| formula | space group | system | functional | remark | result | measured |
|---|---|---|---|---|---|---|
| In6PSb5 | No. 21 | sheared by +6.75% between the [100] and [010] axes | r2SCAN | - | lowest optical phonon at the zone centre (negative if imaginary) 39.96 cm⁻¹ | - |
| calcium molybdate (CaMoO4) | No. 63 | - | PBEsol | without LO-TO splitting | highest zone-center phonon frequency 908 cm⁻¹ | CaMoO4 (I41/a): highest zone-centre phonon 877 cm⁻¹ (Raman spectroscopy) |
| Be4TeO3 | No. 215 | - | PBEsol | - | formation energy -1.5 eV per atom | - |
| LiMnCl6 | No. 12 | cell parameters taken from LiTcCl6 | rVV10 | without LO-TO splitting | highest zone-center phonon frequency 342 cm⁻¹ | - |
| strontium indate (SrIn2O4) | No. 62 | uniaxially strained by +2.4% along [001] | r2SCAN | - | lattice constant a 9.776 Å; lattice constant b 3.256 Å; lattice constant c 11.81 Å; density 6.738 g/cm³; mean distance to the nearest neighbour 2.240 Å; shortest distance from In to its first shell of neighbours 2.172 Å | SrIn2O4 (Pnma): a = 9.809, b = 3.265, c = 11.449 Å (diffraction, on the paper's own axes) |
| thallium(I) sulfide (Tl2S) | No. 164 | - | LDA | - | theoretical band gap 0.0 eV | Tl2S (R-3): band gap 1.2 eV |
| BaPdInZn2 | No. 107 | cell parameters taken from BaPdInSn2 | r2SCAN | - | density of states within about 0.2 eV of the Fermi level 0.646 states/eV per atom; Drude plasma energy (mean over directions) 3.858 eV; Drude plasma energy (in the basal plane) 4.133 eV; Drude plasma energy (along c) 3.238 eV; resistivity times mean free path, ρλ (mean over directions) 18.20 10⁻¹⁶ Ω m²; resistivity times mean free path, ρλ (in the basal plane) 15.09 10⁻¹⁶ Ω m² | - |
| Ti2RuZn | No. 123 | +2% strain along the [001] axis, no transverse cell relaxation | PBEsol | - | density of states within about 0.2 eV of the Fermi level 0.458 states/eV per atom; mean Fermi velocity 3.159 10⁵ m/s; energy relative to the unstrained cell 3.555 meV/atom; uniaxial stress, positive in tension 3.740 GPa | - |
| Hf2Co3Al | No. 65 | - | PBEsol | - | density of states within about 0.2 eV of the Fermi level 0.668 states/eV per atom; spin polarisation near the Fermi level 8.62 %; shear modulus (Hill average) 74.76 GPa; Young's modulus (Hill average) 195.7 GPa; largest spin moment on one atom 0.683 μB; Poisson's ratio (Hill average) 0.309 | - |
| Ga2SnI6 | No. 146 | - | PBEsol+D3(BJ) | - | bulk modulus 23 GPa | - |
| VNi5 | No. 189 | - | PBEsol | - | formation energy -0.2 eV per atom | - |
| AuGeBi | No. 156 | - | BEEF-vdW | - | density of states within about 0.4 eV of the Fermi level 0.532 states/eV per atom | - |
| SrS3 | P-421m | - | r²SCAN+D3(BJ) | - | hole mass (harmonic mean over directions) 1.298 m_e | - |
| InGa3AlN5 | No. 160 | biaxial ε_∥ = +1.6%, (0001) plane | HSE06 | - | theoretical band gap 2.0 eV | - |
| Hf4GaGe | No. 97 | - | TPSS | - | theoretical band gap 0.0 eV | - |
| Ba2Cu2CoO2Se2 | I4/mmm | - | rVV10 | doubtful: it includes the strain energy of another functional's geometry | formation energy -1.3 eV per atom | - |
| Cd5SSe3Te | R3m | at 4 GPa | HSE06 | - | theoretical band gap 0.9 eV | - |
| Ta2NbSi3C6 | No. 156 | - | r2SCAN | - | formation energy -0.1 eV per atom | - |
| Zn2SnS2Se | P3m1 | - | PBEsol | doubtful: the cell is unstable against strain in DFT | elastic constant C11 74.02 GPa; elastic constant C12 54.57 GPa; elastic constant C13 2.47 GPa; elastic constant C33 18.32 GPa; elastic constant C44 -0.72 GPa | - |
| ScInAl2N4 | No. 115 | - | r2SCAN | - | lowest optical phonon at the zone centre (negative if imaginary) 119.6 cm⁻¹; mean lattice thermal conductivity at 300 K 65.89 W/(m K); lattice thermal conductivity across the c axis at 300 K 85.01 W/(m K); lattice thermal conductivity along the c axis at 300 K 27.64 W/(m K); mean lattice thermal conductivity at 300 K with a single isotope of each element 66.13 W/(m K) | - |
| Li3Ga | No. 225 | cell parameters taken from Li3Au | rMS-RPBEl | - | theoretical band gap 0.0 eV | - |
| CsRbHCl | No. 160 | biaxial ε_∥ = +1.6%, (0001) plane | HSE06 | - | theoretical smallest direct gap 4.500 eV; energy relative to the unstrained cell 1.072 meV/atom; mean in-plane stress, positive in tension 0.298 GPa | - |
| Ti6HfAl | No. 187 | biaxial ε_∥ = +1%, (0001) plane | r2SCAN | - | lattice constant a 5.969 Å; lattice constant c 4.653 Å; density 5.699 g/cm³; mean distance to the nearest neighbour 2.891 Å; shortest distance from Al to its first shell of neighbours 2.883 Å; longest distance from Al to its first shell of neighbours 2.984 Å | - |
| Hg4ZnS5 | I-4m2 | - | PBEsol | - | formation energy -0.3 eV per atom | - |
| Mg2Hf3GeO10 | Cm | - | HSE06 | - | theoretical band gap 5.3 eV | - |
| NbTaCr | No. 74 | - | r²SCAN+rVV10 | - | density of states within about 0.2 eV of the Fermi level 0.488 states/eV per atom | - |
| 3R-molybdenum diselenide | - | biaxial ε_∥ = +2.4%, (0001) plane | LDA | - | theoretical band gap 0.6 eV | MoSe2 (3-layer polytype, R3m): optical gap 1.51 eV (nanostructure, 2 layers, photoluminescence) |
| TaRuNiCu | Pmmm | - | PET-OMat-S (machine-learned potential) | - | lowest optical phonon at the zone centre (negative if imaginary) 135.6 cm⁻¹ | - |
| La2Cr2O3S2 | No. 139 | - | r²SCAN+rVV10 | not the ground state | volume 16 Å³ per atom | - |
| Pd3AgCu2 | No. 164 | - | r2SCAN | - | volume 14 Å³ per atom | - |
| Cu2ZnSiS2Se2 | No. 42 | at p = 6 GPa | LDA | - | volume 18 Å³ per atom | - |
| GeSn6C | No. 156 | biaxial ε_∥ = +1.2%, (0001) plane | r2SCAN | - | lattice constant a 4.331 Å; lattice constant c 14.36 Å; density 5.672 g/cm³; mean distance to the nearest neighbour 2.553 Å; shortest distance from C to its first shell of neighbours 2.209 Å; longest distance from C to its first shell of neighbours 2.209 Å | - |